Computed values

Calculations on GaPt₆Ti (P4/mmm) with r²SCAN yield a bulk modulus of 246 GPa.
With r²SCAN+rVV10, we obtain for the (103) surface of Dy3InSe2 (Immm) a surface energy of 0.91 J/m².
With r²SCAN, we obtain for the (22-1) surface of LuMoO4 (P-1) (remark: perhaps lowered by a distortion) a surface energy of 1.21 J/m².
With r²SCAN, we obtain for the (100) face of CrGaO₃ (C2/c) an ionization potential of 5.88 eV.
With DD-RSH-CAM with spin-orbit coupling, we obtain for Ba2NbN3 (C2/c) a calculated band gap of 3.34 eV.
With r²SCAN+rVV10, we obtain for In₃PtK (Pnma) a volume of 25.1 Å³ per atom.
With r²SCAN, we obtain for GaAg₂BO₄ (I4̄) a volume of 11.2 Å³ per atom.
With r²SCAN+rVV10, we obtain for WOs3 (P63/mmc) a bulk modulus of 409 GPa.
With r²SCANh, we obtain for Be₇ZnCd₁₆O₂₄ (Pm) a calculated band gap of 1.91 eV.
Calculations on In2S5 (P21/c) with r²SCAN yield a calculated least direct gap of 2.29 eV.
With an estimate of Ce³⁺'s light (r²SCAN+U ΔSCF and a learned potential's force constants, scaled to measurement), we obtain for fluorite-type BaF₂ an estimated energy of Ce³⁺'s 5d-4f emission of 4.07 eV.
Calculations on Cu2GeTe2S (Cc) with r²SCAN yield a bulk modulus of 60 GPa.
Calculations on the (11-1) surface of Mg4SiS6 (Cc) with r²SCAN yield a surface energy of 0.51 J/m².
Calculations on a nitrogen interstitial defect in ZnMg₂Te₃ (Cc) with r²SCAN+rVV10 yield a binding energy of one added N atom of -2.69 eV, a volume that one added N atom takes up of 8.3 Å³ and a change of the cell's net moment with one N atom added of 1 μB.
With an estimate of Ce³⁺'s light (r²SCAN+U ΔSCF and a learned potential's force constants, scaled to measurement), we obtain for La₂SF₄ (R3̄m) an estimated energy of Ce³⁺'s 5d-4f emission of 4.05 eV.
Calculations on the (101) face of Zr₄YN₄ (C2/m) with r²SCAN+rVV10 yield a surface energy of 1.71 J/m².
With r²SCAN, we obtain for Ti₃ZrN (Pm3̄m) a shear modulus of 68 GPa and a Young's modulus of 179 GPa.
Calculations on SnTi₂O₆ (P3̄1m) with r²SCAN+U+rVV10 yield a calculated band gap of 2.49 eV.
Calculations on Nd2PdO4 (Cmce) with r²SCAN yield a formation energy of -2.80 eV per atom.
Calculations on Y2Ir2Ga (C2/c) with r²SCAN yield a net magnetic moment of 0.00 μB per atom.
Calculations on ordered Mg₀.₂₅Zn₀.₇₅Se (I4̄2m) with r²SCAN+rVV10 yield a shear modulus of 25 GPa and a Young's modulus of 67 GPa.
Calculations on the (012) face of Sc₄SeS₂ (Cmcm) with r²SCAN+rVV10 yield a surface energy of 1.08 J/m².
With r²SCAN, we obtain for Al₅La (Cmcm) a root-mean-square Fermi velocity of 5.70 10⁵ m/s, a plasma frequency along a of 4.47 eV, a plasma frequency along b of 3.11 eV and a plasma frequency along c of 4.97 eV.
With r²SCAN, we obtain for Sc2NiIr5B2 (P4/mbm) (no spin) a calculated band gap of 0.00 eV.